Simulation summary

| Formula | Symmetry | Functional | Result | measured |
|---|---|---|---|---|
| RbAu2 | Fd-3m | DFT (PBE) | formation energy per atom -0.20 eV atom⁻¹ | - |
| Na2AgAuS2 | C2/c | r2SCAN meta-GGA | calculated E<sub>gap</sub> 2.43 eV | - |
| LiWN<sub>2</sub> | P6<sub>3</sub>/mmc | DFT (PBE) | V/N 9.8 Å³ per atom | - |
| LiNiO2 | C2/c | HSE06 hybrid DFT | formation energy per atom -1.51 eV atom⁻¹ | LiNiO2 (R-3m): formation enthalpy = -593.2 kJ/mol (powder, 298 K, high-temperature oxide melt drop solution calorimetry) |
| LuHf<sub>2</sub>TaO<sub>8</sub> | Fmm2 | r2SCAN meta-GGA | formation energy per atom -3.62 eV atom⁻¹ | - |
| LaZn<sub>3</sub>N<sub>3</sub> | P6<sub>3</sub>/m | HSE06 hybrid DFT | formation energy per atom -0.41 eV atom⁻¹ | - |
| IrAu3Be2 | P4/mmm | r2SCAN meta-GGA | magnetic moment per atom 0.00 μB/atom | - |
| Pb(AsF<sub>6</sub>)F<sub>3</sub> | C2/c | r2SCAN meta-GGA | magnetic moment per atom 0.00 μB/atom | - |